Calculated properties

* tetragonal Al1 La2 O6 Ru1 (space group P4/mmm), at 3 GPa: PET-MAD-S 1.6 (machine-learned potential) volume 11 Å³ per atom
* monoclinic Cd1 Mg3 O6 Zn2 (space group Cm): SevenNet-0 (machine-learned potential) volume 13 Å³ per atom
* rhombohedral In1 N2 Sc1 (space group R-3m), +0.75% isotropic strain within the (0001) plane: WC volume 12 Å³ per atom
* galaxite (MnAl2O4): MACE-MPA-0 (machine-learned potential) volume 10 Å³ per atom
* monoclinic Co2 Ni1 S4 (space group C2/m): revPBE volume 15 Å³ per atom
* orthorhombic Ir1 Ni1 Si2 Ti2 (space group Pmn21), -3% isotropic strain within the (100) plane: r2SCAN volume 13 Å³ per atom
* orthorhombic Co2 Cu1 O2 S2 (space group Imma), -0.5% strain applied along the [001] axis: SevenNet-0 (machine-learned potential) (remark: doubtful: it relaxed to a cell whose proportions differ from the given one's by over 8%) volume 11 Å³ per atom
* AsTaO4 (space group Cmmm), started as P-1: MACE-MPA-0+D3(BJ) (machine-learned potential) volume 12 Å³ per atom
* Mg2HfZrO6 (space group P4/mmm): PBEsol volume 13 Å³ per atom
* cubic C4 Hf3 Mo1 (space group Pm-3m): r2SCAN volume 12 Å³ per atom
* PbHfO3 (space group P4mm): r2SCAN volume 14 Å³ per atom [lab value: PbHfO3 (Pbam): volume = 13.97 Å³/atom (diffraction)]
* monoclinic Mo1 P3 Ta1 W1 (space group Cm), -3% isotropic strain within the (100) plane: PBE volume 14 Å³ per atom
* orthorhombic Cd1 F3 H1 Mg1 (space group Cmcm), +1% isotropic strain within the (001) plane: PET-OMat-S (machine-learned potential) volume 13 Å³ per atom
* orthorhombic Fe1 Li3 N2 (space group Ibam), -0.5% strain applied along the [010] axis: PET-OMat-S (machine-learned potential) volume 9 Å³ per atom
* orthorhombic Au3 Si2 Zn3 (space group Pmmm), at 8 GPa: PBE volume 15 Å³ per atom
* FeCoNi2 (space group Pmm2): SevenNet-0 (machine-learned potential) volume 11 Å³ per atom